## SrCl2 [Pnnm, No. 58], constrained to the CaCl2 lattice
rSCAN results
calculated band gap Eg: 6.10 eV
experiment: unstrained SrCl2 (Fm-3m): band gap = 7.5 eV (Cl K and L2)

## antifluorite Li2S
PBE+D3 results
mean atomic volume: 14.9 A^3/atom
experiment: volume = 15.62 Å³/atom (diffraction)

## SrPbTi2O6 [P4/mmm, No. 123], ordering with P4/mmm symmetry, 33% of pairs unlike
HSE results
remark: doubtful: it includes the strain energy of another functional's geometry
energy relative to the Fm-3m ordering: 0.656 meV per atom

## Cd5ZnS6 [R3, No. 146], -3% isotropic strain within the (0001) plane
GGA-PBE results
electron effective mass: 0.14 m0

## CuPt-ordered In0.5Ga0.5Sb [R3m, No. 160]
GGA-PBE results
lowest optical-branch frequency at the BZ center (negative for an imaginary mode): 35.95 cm⁻¹

## IrCo [R-3m, No. 166], +3.6% axial strain in the [11-20] direction
LDA results
remark: doubtful
E_strain: 22.79 meV per atom

## SiO2 [Fd-3m]
PBEsol+SOC results
calculated smallest direct gap: 5.473 eV
experiment: SiO2 (P42/mnm): optical gap = 8.75 eV (single crystal, 290 K, optical absorption threshold)

## WSe3 [P6/mmm, No. 191]
r²SCAN results
DOS near EF (about ±0.4 eV): 0.661 states/eV per atom

## cubic perovskite PbSnO3 [Pm-3m]
GGA-PBEsol results
lowest optical-branch frequency at the BZ center (negative for an imaginary mode): -114.5 cm⁻¹
average electronic part of the relative permittivity: 6.260
directionally averaged long-wavelength refractive index: 2.502
optical anisotropy Δn (ne − no): 0.000

## Ga3PAs2 [Imm2, No. 44]
GGA-PBEsol results
calculated smallest direct gap: 0.846 eV

## KBiRu2O6 [Imm2, No. 44], -4.5% [001] uniaxial strain, lateral dimensions fixed
GGA-PBEsol results
remark: doubtful
E_strain: 21.75 meV per atom
applied uniaxial stress (σ > 0 for tension): -13.18 GPa

## GeSc4Te7 [P-3m1, No. 164]
rev-vdW-DF2 results
calculated smallest direct gap: 1.006 eV

## ordered AlAs0.5Sb0.5 [P3m1, No. 156]
SevenNet-l3i5 (machine-learned potential) results
remark: without LO-TO splitting
maximum zone-center phonon frequency (no LO-TO splitting): 315 cm⁻¹

## ordered Sc0.75In0.25N [P21/m, No. 11], +1.5% axial strain in the [100] direction
GGA-PBE results
electron effective mass: 0.44 m0

## ZrSiO4 [P-421m]
SevenNet-0 (machine-learned potential) results
mean atomic volume: 10.5 A^3/atom
experiment: ZrSiO4 (I41/amd): volume = 10.91 Å³/atom (diffraction)

## MnNiGeO4 [Imma, No. 74]
r²SCAN results
total magnetic moment per atom: 0.00 μB/atom

## ordered AlP0.8As0.2 [I-4m2, No. 119]
GFN1-xTB (tight binding) results
shear modulus (VRH average): 36.15 GPa
VRH Young's modulus: 92.35 GPa
elastic stiffness coefficient c11: 125.2 GPa
elastic stiffness coefficient c12: 28.80 GPa
elastic stiffness coefficient c13: 53.37 GPa
elastic stiffness coefficient c33: 100.7 GPa

## paraelectric SbSI [Pnma]
LDA results
mean atomic volume: 27.6 A^3/atom
experiment: volume = 29.73 Å³/atom (diffraction)

## CoPt3Al6 [P3m1]
GGA-PBEsol results
length of lattice vector a: 4.139 Å
lattice parameter c: 10.27 Å
volumetric mass density: 8.785 g/cm^3
mean NN distance: 2.483 Å
shortest Co–X distance (X in the first shell): 2.393 Å
distance from Co to its farthest first-shell neighbor: 2.852 Å

## NbMo3S7Se [Pm]
r2SCAN+D3(BJ) results
length of lattice vector a: 5.599 Å
unit-cell parameter b: 3.232 Å
lattice parameter c: 12.25 Å
volumetric mass density: 5.127 g/cm^3
mean NN distance: 2.419 Å
β angle of the conventional unit cell: 90.06 °

## AsTaO4 [Cmmm]
GGA-PBE results
mean atomic volume: 12.4 A^3/atom

## ordered Sr0.5Ca0.5TaO3 [Amm2, No. 38]
GGA-PBE results
mean atomic volume: 12.5 A^3/atom

## trigonal Mg3Bi2
GGA-PBEsol results
mean atomic volume: 27.5 A^3/atom

## ordered Mg0.5Zn0.5O [Ima2, No. 46], +2.25% axial strain in the [010] direction
GGA-PBEsol results
length of lattice vector a: 6.474 Å
unit-cell parameter b: 6.571 Å
lattice parameter c: 8.969 Å
volumetric mass density: 4.237 g/cm^3
mean NN distance: 1.973 Å
shortest O–X distance (X in the first shell): 1.965 Å

## ordered MoS0.25Se0.25Te1.5 [P3m1, No. 156], +2% isotropic strain within the (10-10) plane
rev-vdW-DF2 results
E_strain: 5.035 meV per atom
⟨σ∥⟩ (tension positive): 1.709 GPa

## InGa3Al2Sb6 [Cm, No. 8]
GGA-PBEsol results
remark: doubtful: the gap is so narrow that the bands may be crossed or inverted
calculated band gap Eg: 0.10 eV

## Rb2PbSnF6 [P4/mmm]
SevenNet-0 (machine-learned potential) results
mean atomic volume: 22.3 A^3/atom

## GeF2 [Pnma], -1.5% biaxial strain in the (001) plane
PBE+D3(BJ) results
electron effective mass: 1.00 m0

## NaCu3OS [R3m]
GGA-PBE results
electron effective mass: 2.58 m0

## ZrTe2 [P-3m1, No. 164], +2.25% isotropic strain within the (0001) plane
PBE+D3(BJ) results
mean atomic volume: 29.3 A^3/atom

## ZrNbTi2Si4 [Pmmm, No. 47]
GGA-PBEsol results
mean atomic volume: 15.3 A^3/atom

## 1T-PtSe2 [P-3m1], +1% uniaxial strain along [0001]
PBE+D3(BJ) results
lowest optical-branch frequency at the BZ center (negative for an imaginary mode): 160.8 cm⁻¹